1. WRu3Al2 (P4/mmm), under biaxial strain of +2% in the (100) plane, other dimensions fixed: DFT (PBEsol) (remark: without LO-TO splitting) highest Γ-point phonon frequency 333 cm-1
2. damiaoite (PtIn2), uniaxial strain ε = +1.5% along [110]: DFT (PBEsol) (remark: without LO-TO splitting) highest Γ-point phonon frequency 141 cm-1
3. Rb2SeI6 (Fm-3m): DFT (PBEsol) (remark: without LO-TO splitting) highest Γ-point phonon frequency 188 cm-1
4. CdHg2Zn2Se5 (R3m), under biaxial strain of +3.6% in the (0001) plane, other dimensions fixed: PET-OMAD-S (machine-learned potential) (remark: without LO-TO splitting) highest Γ-point phonon frequency 206 cm-1
5. ZnCd3Te4 (I-42m): DFT (PBEsol) (remark: without LO-TO splitting) highest Γ-point phonon frequency 174 cm-1
6. Sn2Ge3C (P3m1): DFT (PBEsol) (remark: without LO-TO splitting) highest Γ-point phonon frequency 584 cm-1
7. Cd2Zn3Se3Te2 (R3m): DFT (PBEsol) (remark: without LO-TO splitting) highest Γ-point phonon frequency 227 cm-1
8. Mo2Co3Cu (R-3m): SevenNet-l3i5 (machine-learned potential) (remark: without LO-TO splitting) highest Γ-point phonon frequency 421 cm-1
9. Li4HF3 (Pm-3m), +2.25% shear strain between [110] and [001]: r2SCAN+D4 (remark: without LO-TO splitting) highest Γ-point phonon frequency 994 cm-1
10. KGaSe2 (C2/c), +0.8% biaxial strain in the (001) plane: DFT (r2SCAN) (remark: without LO-TO splitting) highest Γ-point phonon frequency 285 cm-1
11. InGa2AlAs4 (C2/m): DFT (PBEsol) (remark: without LO-TO splitting) highest Γ-point phonon frequency 244 cm-1
12. LaNiO2 (P4/mmm), (001) biaxial strain, ε = -0.8%: DFT (r2SCAN) (remark: doubtful; without LO-TO splitting) highest Γ-point phonon frequency 571 cm-1
13. COS (R3m): DFT (LDA) (remark: without LO-TO splitting) highest Γ-point phonon frequency 2074 cm-1; vs experiment: COS (R3m): highest zone-centre phonon 2004 cm⁻¹ (film, 65 K, infrared transmission at normal incidence)
14. TiRuAl2 (P-6m2): DFT (LDA) (remark: without LO-TO splitting) highest Γ-point phonon frequency 366 cm-1
15. Li4AgCl5 (R3m): DFT (r2SCAN) (remark: without LO-TO splitting) highest Γ-point phonon frequency 428 cm-1
16. NbAl2 (Cmmm): PET-OMat-S (machine-learned potential) (remark: without LO-TO splitting) highest Γ-point phonon frequency 353 cm-1
17. Mg3CdO4 (P-43m): SevenNet-0 (machine-learned potential) (remark: without LO-TO splitting) highest Γ-point phonon frequency 505 cm-1
18. Ti3Ir (Fm-3m): HSE12s (remark: without LO-TO splitting) highest Γ-point phonon frequency 232 cm-1
19. Al4NP2As (R3m), with the lattice vectors of Ga4NP2As: DFT (r2SCAN) (remark: without LO-TO splitting) highest Γ-point phonon frequency 698 cm-1
20. Sc4RuCo (I422): DFT (r2SCAN) (remark: without LO-TO splitting) highest Γ-point phonon frequency 257 cm-1
21. InN (F-43m), at 5 GPa: vdW-DF3-opt2 (remark: without LO-TO splitting) highest Γ-point phonon frequency 471 cm-1; vs experiment: InN (F-43m): highest zone-centre phonon 457 cm⁻¹ (film, Raman scattering)
22. Lu7InO12 (Pm): DFT (r2SCAN) (remark: without LO-TO splitting) highest Γ-point phonon frequency 628 cm-1
23. Cd3Zn4Se7 (R3m): DFT (r2SCAN) (remark: without LO-TO splitting) highest Γ-point phonon frequency 239 cm-1
24. IrB (P63/mmc): WC (remark: without LO-TO splitting) highest Γ-point phonon frequency 650 cm-1
25. K2MgGeTe4 (I-42m): hybrid DFT (HSE06) (remark: without LO-TO splitting) highest Γ-point phonon frequency 268 cm-1
26. Zn8SSe7 (P3m1): DFT (r2SCAN) (remark: without LO-TO splitting) highest Γ-point phonon frequency 322 cm-1
27. Hf2HgI2Br2 (C2/m): DFT (LDA) (remark: doubtful: it relaxed to a cell whose proportions differ from the given one's by over 8%; without LO-TO splitting) highest Γ-point phonon frequency 204 cm-1
28. Na2In3Br5 (C2/m): MACE-MPA-0 (machine-learned potential) (remark: without LO-TO splitting) highest Γ-point phonon frequency 147 cm-1
29. trigonal BaSi2 (P-3m1), +2.4% uniaxial strain along [0001], other dimensions held: DFT (PBEsol) (remark: without LO-TO splitting) highest Γ-point phonon frequency 407 cm-1; vs experiment: BaSi2 (orthorhombic, Pnma): highest zone-centre phonon 486 cm⁻¹ (film, Raman microscopy)
30. Cd5OSe4 (I-4m2), with the lattice vectors of Cd5OS4: DFT (PBEsol) (remark: without LO-TO splitting) highest Γ-point phonon frequency 446 cm-1
31. CsRbK2Cl4 (P2/m): WC (remark: without LO-TO splitting) highest Γ-point phonon frequency 157 cm-1
32. BaCa2I6 (R-3m): r2SCAN+rVV10 (remark: without LO-TO splitting) highest Γ-point phonon frequency 207 cm-1